Simulation summary

DFT (PBEsol) run on Hf2ZrTiN4 in #156, (11-20) surface, 7.7 Å film finished: density of states within about 0.2 eV of the Fermi level = 0.573 states/eV per atom
HSE06 hybrid DFT run on BaLaPd2P2 in #164, (11-20) surface, 4.2 Å film (remark: doubtful) finished: density of states within about 0.2 eV of the Fermi level = 0.536 states/eV per atom
r²SCAN+D3(BJ) run on MoVS4 in #8, 2D sheet, 1 layer finished: density of states within about 0.2 eV of the Fermi level = 0.473 states/eV per atom
r2SCAN meta-GGA run on Ag2ZnF5 in #63, (001) surface, 10.6 Å film finished: density of states within about 0.2 eV of the Fermi level = 0.644 states/eV per atom
DFT-LDA run on Hf2ZnN in #166 finished: density of states within about 0.2 eV of the Fermi level = 0.438 states/eV per atom, mean Fermi velocity = 4.232 10⁵ m/s
BEEF-vdW run on Ru2CuO6 in #136, (100) surface, 4.5 Å film finished: density of states within about 0.2 eV of the Fermi level = 0.703 states/eV per atom
SOGGA run on CeCoGe3, (100) film, about 11 Å thick finished: density of states within about 0.2 eV of the Fermi level = 1.439 states/eV per atom
r2SCAN meta-GGA run on CaTaIr in #129, (101) surface, 11.2 Å film finished: density of states within about 0.2 eV of the Fermi level = 0.870 states/eV per atom
DFT (PBEsol) run on ZrNbNiSi2 in #12 finished: density of states within about 0.2 eV of the Fermi level = 0.489 states/eV per atom
HSE06 hybrid DFT run on ScVB4 in #191, (11-20) surface, 9.1 Å film finished: density of states within about 0.2 eV of the Fermi level = 0.198 states/eV per atom
DFT (PBEsol) run on Sc2Mn2CSi2 in #139, (100) surface, 9.4 Å film finished: density of states within about 0.2 eV of the Fermi level = 0.804 states/eV per atom, spin polarisation near the Fermi level = -6.14 %, largest spin moment on one atom = 1.455 μB
DFT (PBEsol) run on CaCo2As2 in #139 finished: density of states within about 0.2 eV of the Fermi level = 0.568 states/eV per atom, spin polarisation near the Fermi level = 24.07 %, largest spin moment on one atom = 0.598 μB [experiment: ordered moment 0.37 μB (for Co, 10 K, saturation magnetisation)]
r²SCAN+SOC run on ScHfCu in #107, (110) surface, 11.1 Å film finished: density of states within about 0.2 eV of the Fermi level = 1.007 states/eV per atom
HSE06 hybrid DFT run on Co5Pd3 in #156, (11-20) surface, 3.9 Å film (remark: doubtful: the run may have ended in a false, metastable or unconverged electronic or spin state) finished: density of states within about 0.2 eV of the Fermi level = 0.234 states/eV per atom, spin polarisation near the Fermi level = 13.55 %, largest spin moment on one atom = 2.253 μB
DFT-LDA run on FeNi6 in R-3 finished: density of states within about 0.2 eV of the Fermi level = 1.194 states/eV per atom, spin polarisation near the Fermi level = -72.80 %, largest spin moment on one atom = 2.917 μB
r2SCAN meta-GGA run on Zr4CSb2As, (11-20) thin film, about 7 Å thick finished: density of states within about 0.2 eV of the Fermi level = 0.580 states/eV per atom
HSE06 hybrid DFT run on PtPd3 in #139, (100) surface, 7.8 Å film finished: density of states within about 0.2 eV of the Fermi level = 0.915 states/eV per atom
r²SCAN+D3(BJ) run on elemental tin (Sn) in #194 finished: density of states within about 0.2 eV of the Fermi level = 0.026 states/eV per atom
r2SCAN meta-GGA run on Ni2CuIn in #139, (100) surface, 7.7 Å film finished: density of states within about 0.2 eV of the Fermi level = 0.579 states/eV per atom
DFT (PBEsol) run on Co2AgCu in #166, (11-20) surface, 6.5 Å film finished: density of states within about 0.2 eV of the Fermi level = 0.991 states/eV per atom, spin polarisation near the Fermi level = -70.00 %, largest spin moment on one atom = 1.847 μB
r2SCAN meta-GGA run on BaAgSb, (100) thin film, about 7 Å thick (on the ordered crystal's own axes), with Au for the outermost Ag finished: density of states within about 0.2 eV of the Fermi level = 0.520 states/eV per atom
DFT (PBEsol) run on Ti2NbIn in #225, (110) surface, 11.6 Å film finished: density of states within about 0.2 eV of the Fermi level = 1.170 states/eV per atom
HSE06 hybrid DFT run on Zr6CN2 in P-31m finished: density of states within about 0.2 eV of the Fermi level = 0.745 states/eV per atom
r2SCAN meta-GGA run on aluminium diboride (AlB2) in #191, (11-20) surface, 7.5 Å film finished: density of states within about 0.2 eV of the Fermi level = 0.177 states/eV per atom